Simulation summary

* osmium gallium phosphide (Os2GaP) (P2_1): PBE (remark: doubtful: the gap is so narrow that the bands may be inverted) electron effective mass 1.48 mₑ
* lead hafnium tin oxide (Pb2HfSnO6) (Pmm2): RPBE electron effective mass 0.35 mₑ
* PbSrHfSnO6 (Pmmm), 3 GPa: SCAN (remark: doubtful) electron effective mass 0.53 mₑ
* GeS, two-dimensional (2D) nanosheet, in the SnS lattice: revPBE electron effective mass 0.31 mₑ
* Cd4SSe2Te (Pm), uniaxial [010] strain of +1.5%, laterally clamped: PBE (remark: doubtful: the gap is so narrow that the bands may be inverted) electron effective mass 0.06 mₑ
* Zn2STe (P3m1), +2.25% shear strain between [1-100] and [11-20]: PBE electron effective mass 0.10 mₑ
* lutetium gallium oxide (LuGaO3) (C2/m): PBE electron effective mass 0.35 mₑ
* LuScSi2O7 (C2): PBE electron effective mass 2.36 mₑ
* cubic perovskite CsGeCl3: SCAN electron effective mass 0.17 mₑ
* K3Cl2Br (P-3m1): PBEsol electron effective mass 0.36 mₑ
* potassium aluminum titanium oxide (KAlTi2O6) (Amm2), in the KAlZr2O6 lattice: LDA electron effective mass 2.06 mₑ
* Al2SeS (P-6m2): r²SCAN+rVV10 electron effective mass 0.51 mₑ
* Al3AsSb2 (I-4m2): LDA electron effective mass 0.11 mₑ
* HfZrO4 (Pc), -1.5% biaxial strain in the (001) plane: PBEsol (remark: doubtful) electron effective mass 1.96 mₑ
* barium tin titanium oxide (Ba3Sn2TiO9) (P4/mmm), +0.8% isotropic strain within the (100) plane: PBEsol electron effective mass 0.24 mₑ
* trigonal K2GeF6: LDA electron effective mass 0.67 mₑ
* copper yttrium gallium sulfide (Cu2YGaS4) (I-4): LDA electron effective mass 0.27 mₑ
* gallium aluminum oxide (GaAlO3) (Cm), +1.6% isotropic strain within the (001) plane: vdW-DF-C09 electron effective mass 0.29 mₑ
* zircon-type ZrSiO4, +3% isotropic strain within the (100) plane: PW91 (remark: doubtful) electron effective mass 2.98 mₑ
* 4H-SiC, +1% isotropic strain within the (11-20) plane: GFN1-xTB (tight binding) electron effective mass 0.54 mₑ; vs expt.: unstrained SiC (4H, P63mc): electron mass 0.4 m_e (per valley with 3 valleys, used for Richardson constant on (0001))
* InB7N8 (Cmm2), 8 GPa: GFN1-xTB (tight binding) electron effective mass 1.00 mₑ
* silver zinc gallium oxide (AgZn2GaO4) (P2/m), +2.4% strain applied along the [001] axis: LDA electron effective mass 0.39 mₑ
* beta-Si3N4, -1.5% isotropic strain within the (0001) plane: GFN1-xTB (tight binding) electron effective mass 1.35 mₑ; vs expt.: Si3N4 (amorphous): electron mass 0.5 m_e (film, approximate value)
* 3R-InSe, +0.8% strain applied along the [11-20] axis: PBE+D3(BJ) (remark: doubtful: the gap is so narrow that the bands may be inverted) electron effective mass 0.06 mₑ; vs expt.: unstrained InSe (layered, R3m): electron mass 0.081 m_e (along c, cyclotron resonance)
* KO3Cl (Pnma): r2SCAN electron effective mass 2.77 mₑ
* Zr2TiSiO8 (Cmm2): mBJ (remark: doubtful) electron effective mass 3.42 mₑ
* SnTiO3 (Imma): r2SCAN (remark: doubtful) electron effective mass 0.79 mₑ
* Ge2SnN4 (Pm): PBEsol electron effective mass 0.19 mₑ
* SnCSi2O8 (C2), -2.25% (001) biaxial strain, out-of-plane dimension fixed: SCAN electron effective mass 0.64 mₑ
* cadmium mercury telluride (Cd4HgTe5) (Imm2), uniaxial [100] strain of +1.5%, laterally clamped: PBEsol (remark: doubtful: the gap is so narrow that the bands may be inverted) electron effective mass 0.03 mₑ
* cadmium zinc selenide (Cd4ZnSe5) (I-4m2), uniaxial [001] strain of +1.6%, laterally clamped: PBEsol electron effective mass 0.05 mₑ
* Mg3CdHgSSe4 (Pm), +1.2% isotropic strain within the (001) plane: PBE electron effective mass 0.11 mₑ